1. intermetallic AgInSn in No. 156, (11-20) surface plane, 5.2 Å thick layer: PBEsol (remark: doubtful) density of states N(E) averaged over approximately EF ± 0.2 eV 0.400 states/eV per atom
2. Hf2CN in No. 12, (010) surface plane, 6.5 Å thick layer: rev-vdW-DF2 (remark: doubtful: it includes the strain energy of another functional's geometry) γ_surf 3.68 J m-2
3. BiSbSeTe2, 2D sheet: SCAN (remark: doubtful) IP 5.86 eV
4. SiC in Pm: r2SCAN density of states N(E) averaged over approximately EF ± 0.4 eV 0.093 states/eV per atom
5. Ge2Si7C3 in No. 8, In-on-Ge substitution (4-fold site), on 1 of 6 sublattice sites: LDA (remark: doubtful: it includes the strain energy of another functional's geometry) energy of substitution 1.15 eV
6. LiMgAs in F-43m, neutral Mg vacancy, 48-atom cell: vdW-DF2 (remark: doubtful: the moment doesn't fit the electron count, so bands are partly filled on this k-mesh) total spin moment per cell 0.888 Bohr magnetons, largest atomic spin magnetic moment 0.101 Bohr magnetons
7. rutile-type RuO2, neutral vacancy on the Ru sublattice, 24-atom supercell, O-rich conditions: PBE (remark: doubtful: it includes the strain energy of another functional's geometry) defect formation enthalpy ΔHf -0.21 eV
8. Si4GeC3 in No. 215: PET-OMat-S (machine-learned potential) arithmetic mean of the Voigt and Reuss shear moduli 113.6 GPa, Young's modulus (Voigt–Reuss–Hill average) 273.9 GPa, SiGe–SiC mixing energy (F-43m endmembers as reference) 379.3 meV atom⁻¹, ν_VRH 0.206, empirical-model Hv 17.15 GPa, longitudinal wave velocity of the polycrystalline aggregate 9.272 km/s
9. molybdenum telluride (MoTe2), neutral vacancy on the Mo sublattice in a sheet, calculated in a cell of 36 atoms: PBEsol WF 4.54 eV
10. YNiC2 in Amm2, Pt substituting for Ni, 1 in 8: r2SCAN density of states N(E) averaged over approximately EF ± 0.4 eV 0.285 states/eV per atom
11. WSSe in P-3m1, I substituting for Se, 1 in 8: PBE+D3(BJ) length of lattice vector a 3.222 Å, c-axis lattice parameter 12.63 Å, average bond length at the dopant site (3 nearest neighbors) 2.783 Å, relative variation of the volume per atom 1.701 %
12. AlBN2 in No. 6, O-on-N substitution (4-fold site), on 1 of 16 sublattice sites: MS2 calculated largest spacing between adjacent energy levels near the Fermi level 1.912 eV, calculated ε(lowest unoccupied) − ε(highest occupied) 0.000 eV
13. cesium silver yttrium bromide (Cs2AgYBr6) in No. 225, neutral Cs self-interstitial, supercell size: 30 atoms, reference: pure elements: PBEsol defect formation enthalpy ΔHf 1.55 eV
14. h-TiAl2, (100) surface plane, 5.9 Å thick layer: LDA density of states N(E) averaged over approximately EF ± 0.2 eV 0.713 states/eV per atom
15. Ca3Ag3SbPAs in No. 174: PET-OMAD-S+D3(BJ) (machine-learned potential) cell volume per atom 20.1 A^3/atom
16. Hf2ZrCN2 in No. 156, S-on-C substitution, on 1 of 4 sublattice sites: PBE (remark: doubtful: it includes the strain energy of another functional's geometry) energy of substitution 0.89 eV
17. cobalt nickel silicide (CoNi2Si6) in No. 71, (001) surface plane, 17.0 Å thick layer: PBEsol WF 4.85 eV
18. NaCl-type SrS: GW (G₀W₀@PBE) calculated band gap 3.91 eV [experiment: band gap = 4.32 eV (an indirect gap, at an unstated temperature)]
19. CaHfO2F2 in No. 160: SevenNet-0 (machine-learned potential) cell volume per atom 12.5 A^3/atom
20. intermetallic Ni2Cu5 in No. 12, (001) surface plane, 14.9 Å thick layer: r2SCAN WF 4.67 eV
21. L12 Pd3Pt: WC cell volume per atom 14.7 A^3/atom
22. bismuth indium bromide (BiInBr6), 2D sheet, in-plane strain εxx = εyy = +2.4%: HSE06 IP 7.82 eV
23. B20 NiSi in P213, (001) surface, 8.9 Å film: PBEsol WF 4.78 eV [experiment: NiSi (Pnma): work function = 4.7 eV]
24. MoSiC2 in No. 186, (11-20) surface plane, 7.8 Å thick layer: rev-vdW-DF2 calculated band gap 0.00 eV
25. Ba2SnO4, (001) film, about 13 Å thick: HSE06 electron affinity (EA) 1.07 eV
26. Cs2SnI6 double perovskite: PBEsol+D3(BJ) bulk modulus K 24 GPa
27. intermetallic CoNiCu in No. 44: PBE net magnetic moment μ 0.74 μ_B/atom
28. magnesium zinc sulfide (MgZn2S3) in No. 9, (010) surface plane, 5.7 Å thick layer: LDA electron affinity (EA) 3.46 eV
29. CsRbTeSe4 in Cm: SevenNet-0 (machine-learned potential) (remark: doubtful: it relaxed to a cell whose proportions differ from the given one's by over 8%) θD^el 95.97 K
30. tantalum niobium carbide (Ta2NbC3) in No. 139, B-on-C substitution (next to 4 Nb and 2 Ta), on 1 of 15 sublattice sites: PBE energy of substitution 0.04 eV
31. IrGa3 in P42/mnm, (100) surface, 16.2 Å film: r2SCAN WF 4.82 eV
32. Ba4Se3S in Pm-3m: PBE density 4.719 g/cm³, nearest-neighbor distance averaged over all atoms 3.302 Å, length of lattice vector a 6.603 Å, mean nearest-neighbour (NN) distance of sulfur for a coordination number of 6 3.302 Å, mean nearest-neighbour (NN) distance of selenium for a coordination number of 6 3.302 Å